Simulation summary

* D03 Ni₃Sn: MACE-MPA-0 (machine-learned potential) average volume per atom 13.0 Å³/atom; vs observed: volume = 13.37 Å³/atom (diffraction)
* GaN, under biaxial strain of -1.5% in the (112̄0) plane: PBEsol lattice parameter a 3.155 Å, unit cell dimension c 5.108 Å, density 6.235 g cm⁻³, avg. NN distance rNN 1.931 Å, minimum first-shell distance around Ga 1.931 Å, maximum first-shell Ga–neighbour separation r_max 1.937 Å; vs observed: unstrained GaN (hexagonal, P63mc): density = 6.1 g/cm³ (293 K); unstrained GaN (α, P63mc): a = 3.189, c = 5.184 Å
* tetragonal Na₂BaNBr in No. 123, with the lattice vectors of Na₂BaNI: r2SCAN N(E) within ~0.2 eV of EF 0.291 states/eV per atom
* cubic Na₂O in No. 225, under biaxial strain of +1.6% in the (110) plane: PET-OMat-S (machine-learned potential) strain energy Es 2.067 meV atom⁻¹, half-trace of the in-plane stress tensor (compression negative) 1.355 GPa
* ferroelectric LiTaO₃: LDA average volume per atom 10.2 Å³/atom; vs observed: volume = 10.56 Å³/atom (diffraction)
* triclinic SnGeS₂ in No. 1: vdW-DF-C09 average electron effective mass 0.21 m₀
* hexagonal GaBi in No. 194: WC (remark: doubtful: it includes the strain energy of another functional's geometry) energy relative to the CsCl-type phase 5.46 meV atom⁻¹
* trigonal Ni₄Ag₅Sn₃ in No. 156: PBEsol formation energy per atom 0.01 eV per atom
* laurite (RuS₂), under 9 GPa: GLLB-SC (remark: doubtful) hole effective mass mh* harmonically averaged over directions 1.052 m₀
* Li3BIn in Pm-3m, on the lattice of Sc3BIn: WC N(E) within ~0.2 eV of EF 0.715 states/eV per atom
* HgZn7S6Se2 in Cm: Stillinger-Weber (force field) average volume per atom 21.3 Å³/atom
* rhombohedral Bi₂Sb₂Se₃STe₂ in No. 160: PBE+D3(BJ) formation energy per atom -0.25 eV per atom
* monoclinic Na₄RuPtSb₄ in No. 12: PBE N(E) within ~0.2 eV of EF 0.405 states/eV per atom, Voigt–Reuss–Hill shear modulus 13.59 GPa, Hill-averaged Young's modulus 35.47 GPa, νH 0.305, vL (polycrystal) 2.942 km s⁻¹, vt (polycrystal) 1.559 km s⁻¹
* MgO2 in Pa-3, +1% biaxial strain in the (110) plane: LDA strain energy Es 1.450 meV atom⁻¹, half-trace of the in-plane stress tensor (compression negative) 2.985 GPa
* hexagonal AuGeN in No. 186: PBE density 9.682 g cm⁻³, avg. NN distance rNN 2.232 Å, lattice parameter a 3.008 Å, average Au-site bond length (13 nearest neighbors) 3.116 Å
* cubic Cs₂LiGaCl₆ in No. 225: PBE average electron effective mass 0.49 m₀
* L12 PtNi₃: PBEsol average volume per atom 11.7 Å³/atom
* orthorhombic Sn₂Cd₂SeTe₃ in No. 25, uniaxial [001] strain of +1.2%: rev-vdW-DF2 N(E) within ~0.2 eV of EF 0.218 states/eV per atom, strain energy Es 0.657 meV atom⁻¹, uniaxial tensile stress (negative in compression) 0.623 GPa
* Y2NiMnO6 in P-6m2: LDA net magnetization 0.37 μB/atom; vs observed: Y2NiMnO6 (P21/c): saturation moment per atom = 0.497 μB (polycrystal, 5 K, magnetization up to 5 T)
* CoCuIn3 in P3m1, -1% biaxial strain in the (11-20) plane: PBE N(E) within ~0.2 eV of EF 0.413 states/eV per atom, strain energy Es 1.919 meV atom⁻¹, half-trace of the in-plane stress tensor (compression negative) -1.597 GPa
* monoclinic Nb₇V in No. 10, uniaxial [010] strain of +0.8%: PBEsol theoretical band gap 0.00 eV
* trigonal Al₃PAs₂ in No. 156, under biaxial strain of +1.5% in the (0001) plane: PBEsol lattice parameter a 4.026 Å, unit cell dimension c 9.641 Å, density 3.212 g cm⁻³, avg. NN distance rNN 2.426 Å, minimum first-shell distance around P 2.373 Å, maximum first-shell P–neighbour separation r_max 2.431 Å
* monoclinic MnHgSe₂ in No. 8, uniaxial [001] strain of +2%: SevenNet-0+D3(BJ) (machine-learned potential) strain energy Es 0.912 meV atom⁻¹, uniaxial tensile stress (negative in compression) 0.559 GPa
* hexagonal SmGd in No. 194: PBEsol density 7.848 g cm⁻³, avg. NN distance rNN 3.578 Å, lattice parameter a 3.589 Å, unit cell dimension c 11.67 Å, average Gd-site bond length (12 nearest neighbors) 3.584 Å